Calculated properties

Q: What does DFT (LDA) give for W₂Re in Fmmm?
A: The calculated energy band gap is 0.00 eV.

Q: What does DFT (LDA) give for the (10-10) surface of Sc2CO in R-3m (3.7 Å film)?
A: The calculated energy band gap is 0.00 eV.

Q: What does DFT-PBE give for a 2D sheet of ordered SiSe₁.₅S₀.₅?
A: The calculated energy band gap is 2.79 eV.

Q: What does SCAN give for Sc₂O₃ in Pbcn?
A: The calculated energy band gap is 4.14 eV.
Experiment gives Sc2O3 (Ia-3) a band gap of 6.0 eV (approximate).

Q: What does HSE06@PBE give for the monoclinic LiBO₂ (010) surface (10.9 Å thick film)?
A: The calculated energy band gap is 6.94 eV.
Experiment gives bulk LiBO2 (P21/c) an optical gap of 7.56 eV (vacuum-UV transmission cutoff).

Q: What does PBE0@PBE give for SiSe₂ in I4̄2d?
A: The calculated energy band gap is 4.08 eV.
In experiments on SiSe2 (phase not stated), the band gap is 2.4 eV.

Q: What does SCAN give for 2H-TaS₂?
A: The calculated energy band gap is 0.00 eV.

Task: estimate the DFT-PBEsol result for the wurtzite CdTe (101̄0) surface in P6₃mc (15.9 Å thick film).
Answer: calculated energy band gap 1.13 eV
As measured, CdTe (P63mc) has a band gap of 1.47 eV (film, UV-Vis absorption).

Task: estimate the DFT-HSE06 result for Y₃C₂Br in P3̄m1.
Answer: calculated energy band gap 0.81 eV

Task: estimate the vdW-DF-cx result for ordered Hg₀.₅Zn₀.₅Se₀.₅Te₀.₅ in P3m1.
Answer: calculated energy band gap 0.00 eV

Task: estimate the r²SCAN+D3(BJ) result for TiMoN in I4₁md.
Answer: calculated energy band gap 0.00 eV

Q: What does PBE+D3(BJ)+SOC give for a (110) film of LiI (about 11 Å thick)?
A: The calculated energy band gap is 3.51 eV.

Task: estimate the GW (G0W0 from PBE) result for Cs₂LiAgCl₄ in P4mm.
Answer: calculated energy band gap 4.68 eV

Q: What does DFT-HSE06 give for HfZrTiGeO8 in P2?
A: The calculated energy band gap is 4.74 eV.

Task: estimate the r²SCAN+D3(BJ) result for a 2D sheet of WSSe in P3̄m1 (1 ML).
Answer: calculated energy band gap 1.84 eV
Experimentally, WSSe (P3m1) has an optical gap of 1.9 eV (film, 1 layer, 0 K, photoluminescence).

Task: estimate the r²SCAN+rVV10 result for orthorhombic PdS2 in Pbca (remark: doubtful: the gap is so narrow that the bands may be crossed or inverted).
Answer: calculated energy band gap 0.06 eV
Experiment gives PdS2 (Pbca) a band gap of 0.7 eV.

Task: estimate the PBE+D3(BJ) result for 3R-WS2 in R3m.
Answer: calculated energy band gap 0.92 eV
Measurements on it find an optical gap of 2.07 eV (3R).

Q: What does BLYP give for ordered CdTe₀.₅Se₀.₅ in P4̄m2?
A: The calculated energy band gap is 0.53 eV.

Task: estimate the DFT-PBEsol result for the (100) surface of ZrTiO4 in I-4m2 (7.8 Å film).
Answer: calculated energy band gap 3.04 eV
Measurements on bulk ZrTiO4 (alloy, Pbcn) find a band gap of 3.65 eV (diffuse reflectance at room temperature).

Q: What does DFT-HSE06 give for Cs₂Ag₂TiTe₄ in P4₂/mcm?
A: The calculated energy band gap is 1.60 eV.

Q: What does HSE06@PBE give for SnGeSi2O8 in P1?
A: The calculated energy band gap is 5.03 eV.

Task: estimate the HSE06@PBE result for the (100) surface of InAl2P2As in Imm2 (4.0 Å film).
Answer: calculated energy band gap 2.73 eV

Q: What does DFT-PBEsol give for the YScN₂ (110) surface in P4/mmm (4.7 Å thick film)?
A: The calculated energy band gap is 0.28 eV.

Task: estimate the DFT-PBE result for the beta-RuP₄ (001) surface in P1̄ (18.8 Å thick film).
Answer: calculated energy band gap 0.42 eV
In the lab, bulk RuP4 (h, triclinic, P-1) shows a band gap of 0.64 eV (powder, 400 to 550 K, thermal gap, twice the resistivity activation energy, resistivity vs temperature).